Simulation summary

Crystal  Space group  System  Method  Remark  Result  measured
KCl  -  -  PBE+D3+SOC  -  calculated band gap 5.05 eV  band gap = 8.5 eV
La4Mn3FeSi4  I-42m  -  DFT-PBEsol  -  mass density 6.280 g cm⁻³; avg. NN distance r_NN 2.569 Å; a 5.753 Å; c lattice constant 14.20 Å; average distance from Fe to its 4 nearest neighbors 2.326 Å; average distance from Mn to its 4 nearest neighbors 2.369 Å  -
rhombohedral perovskite LaAlO3  -  -  DFT-PBEsol  -  a 5.353 Å; c lattice constant 13.04 Å; mass density 6.583 g cm⁻³; avg. NN distance r_NN 2.016 Å; average distance from La to its 12 nearest neighbors 2.675 Å  a = 3.791 Å (perovskite, 298 K, pseudocubic), density = 6.532 g/cm³ (perovskite, from unit-cell volume)
(0 0 1) monoclinic RuNiGe2 surface  P21  14.2-Å-thick slab  revPBE  -  work function Φ 4.18 eV  -
thortveitite-type Cd2As2O7  -  -  DFT-PBE  -  calculated smallest direct gap 1.957 eV  -
monoclinic MoSeTe  C2/m  freestanding sheet, 1 layer thick  HSE06@PBE  -  valence band maximum below the vacuum level 5.10 eV  -
tetragonal Na3Cl2Br  I4/mmm  neutral Cl vacancy, 30 atoms per supercell  WC  -  total spin magnetic moment of the cell 1 Bohr magnetons; maximum spin magnetic moment on a single atom 0.018 Bohr magnetons  -
orthorhombic HfZrC2  Pmmn  neutral C vacancy (next to 2 Hf and 4 Zr), 32 atoms per supercell  DFT (LDA)  -  average outward movement of the atoms coordinating the defect site 0.073 Å; maximum host-atom displacement Δr_max 0.078 Å  -
(10-10) hexagonal Ta5NbN6 surface  P-62m  9.0-Å-thick slab  DFT (LDA)  -  mean density of states in a window of roughly ±0.2 eV centred on E_F 0.483 states/eV per atom  -
(0 0 1) orthorhombic Ta2NbSi6 surface  C222  19.7-Å-thick slab  DFT-PBEsol  -  mean density of states in a window of roughly ±0.2 eV centred on E_F 0.571 states/eV per atom  -
trigonal MgHg3S3O  P3m1  -  DFT-PBEsol  doubtful  elastic constant C44 10.06 GPa; Poisson's ratio from the Hill-averaged bulk and shear moduli 0.420; longitudinal sound velocity v_l (polycrystalline) 3.382 km/s; polycrystalline shear wave velocity 1.258 km/s; Debye temperature from elastic constants 151.0 K  -
tetragonal PdCoSi4  P4/mmm  Au-for-Pd substitution, 1 out of 4  DFT-PBE  doubtful: it includes the strain energy of another functional's geometry  energy of substitution 1.36 eV  -
(10-10) hexagonal Cd2SSe surface  P63mc  7.3-Å-thick slab  DFT-PBEsol  -  electron affinity 4.61 eV  -
(1 0 0) rutile-type ZrO2 surface  P42/mnm  9.8-Å-thick slab  DFT-PBE  -  electron affinity 3.63 eV  ZrO2 (phase not stated): electron affinity = 2.5 eV
(0 0 1) orthorhombic NiAl2 surface  Immm  8.0-Å-thick slab  DFT (LDA)  -  mean density of states in a window of roughly ±0.2 eV centred on E_F 0.505 states/eV per atom  -
MoFe3  P63/mmc  -  CHGNet 0.3.0 (machine-learned potential)  -  volume per atom 11.8 A^3/atom  -